{"compound": "Sr3O(O2)2", "space_group": "C2/m, no. 12", "method": "DFT (r2SCAN)", "volume [Å³ per atom]": 15.1}
{"compound": "Ca3Zn6Ga5", "space_group": "Imm2, no. 44", "method": "DFT (r2SCAN)", "volume [Å³ per atom]": 18.4}
{"compound": "CaTe", "space_group": "Pm-3m", "method": "r2SCAN+rVV10", "volume [Å³ per atom]": 29.6, "measured": "CaTe (Fm-3m): volume 31.93 Å³/atom (diffraction)"}
{"compound": "Na5PS4Cl2", "space_group": "Amm2, no. 38", "method": "r2SCAN+rVV10", "volume [Å³ per atom]": 23.4}
{"compound": "PbBiAs", "space_group": "P3m1", "method": "r2SCAN+rVV10", "volume [Å³ per atom]": 30.1}
{"compound": "LiScF4", "space_group": "P2/c, no. 13", "method": "DFT (r2SCAN)", "volume [Å³ per atom]": 11.2}
{"compound": "Cs2PbF4", "space_group": "Aea2, no. 41", "method": "DFT (r2SCAN)", "volume [Å³ per atom]": 24.7}
{"compound": "Cs3AuPb4", "space_group": "Pmmn, no. 59", "method": "DFT (r2SCAN)", "volume [Å³ per atom]": 45.7}
{"compound": "NbC", "space_group": "R-3m, no. 166", "method": "DFT (r2SCAN)", "volume [Å³ per atom]": 11.6, "measured": "NbC (Fm-3m): volume 11.16 Å³/atom (diffraction)"}
{"compound": "Cu3Ga4Ge", "space_group": "I4/mcm, no. 140", "method": "DFT (r2SCAN)", "volume [Å³ per atom]": 15.2}
{"compound": "SrFe2Al6Si3", "space_group": "P6/mmm, no. 191", "method": "DFT (r2SCAN)", "volume [Å³ per atom]": 16.4}
{"compound": "Ra2MgF6", "space_group": "Fm-3m, no. 225", "method": "DFT (r2SCAN)", "volume [Å³ per atom]": 15.9}
{"compound": "Tl2BaBr4", "space_group": "Pmmn, no. 59", "method": "r2SCAN+rVV10", "volume [Å³ per atom]": 33.7}
{"compound": "ScCuAsBr", "space_group": "P-3m1, no. 164", "method": "DFT (r2SCAN)", "volume [Å³ per atom]": 21.7}
{"compound": "KNaSn2Br6", "space_group": "R3, no. 146", "method": "r2SCAN+rVV10", "volume [Å³ per atom]": 34.7}
{"compound": "K3AlF6", "space_group": "P21/c, no. 14", "system": "spin polarisation off", "method": "r2SCAN+rVV10", "volume [Å³ per atom]": 15.1}
{"compound": "BiCl3", "space_group": "R-3, no. 148", "method": "r2SCAN+rVV10", "volume [Å³ per atom]": 30.9, "measured": "BiCl3 (Pna21): volume 27.58 Å³/atom (diffraction)"}
{"compound": "Ca3Tb2Si3O12", "space_group": "Ia-3d", "method": "DFT (r2SCAN)", "volume [Å³ per atom]": 12.4}
{"compound": "MgGeTe2", "space_group": "R-3m, no. 166", "method": "r2SCAN+rVV10", "volume [Å³ per atom]": 26.4}
{"compound": "CaN2", "space_group": "I4/mmm, no. 139", "method": "r2SCAN+rVV10", "volume [Å³ per atom]": 12.5}
{"compound": "Si4O7F2", "space_group": "P1, no. 1", "method": "r2SCAN+rVV10", "volume [Å³ per atom]": 14.3}
{"compound": "PbNbS2", "space_group": "P63/mmc, no. 194", "method": "rev-vdW-DF2", "volume [Å³ per atom]": 22.0}
{"compound": "Cs2HF", "space_group": "P4/mmm, no. 123", "method": "DFT (r2SCAN)", "volume [Å³ per atom]": 25.3}
{"compound": "TbOs2SiC", "space_group": "Cmcm, no. 63", "method": "DFT (r2SCAN)", "volume [Å³ per atom]": 15.2}
{"compound": "ordered LuMg0.5Cd1.5", "space_group": "Pmm2, no. 25", "method": "r2SCAN+rVV10", "volume [Å³ per atom]": 23.0}
{"compound": "NaSbP2Se6", "space_group": "P21", "method": "DFT (r2SCAN)", "volume [Å³ per atom]": 26.9}
{"compound": "ReFeB", "space_group": "Pnma, no. 62", "system": "spin polarisation off", "method": "DFT (r2SCAN)", "volume [Å³ per atom]": 9.8}
{"compound": "rutile TiO2", "space_group": "P42/mnm", "method": "r2SCAN+rVV10", "volume [Å³ per atom]": 10.3, "measured": "volume 10.41 Å³/atom (diffraction)"}
{"compound": "Cs2Na2TiSe4", "space_group": "P42/mcm, no. 132", "method": "r2SCAN+rVV10", "volume [Å³ per atom]": 34.3}
{"compound": "LiPbLaSe3", "space_group": "Imm2, no. 44", "method": "r2SCAN+rVV10", "volume [Å³ per atom]": 27.1}
{"compound": "ZrReBe", "space_group": "Pnma, no. 62", "method": "DFT (PBEsol)", "volume [Å³ per atom]": 14.6}
{"compound": "antiperovskite Ca3SnO", "method": "hybrid DFT (HSE06)", "volume [Å³ per atom]": 22.5, "measured": "volume 22.59 Å³/atom (diffraction)"}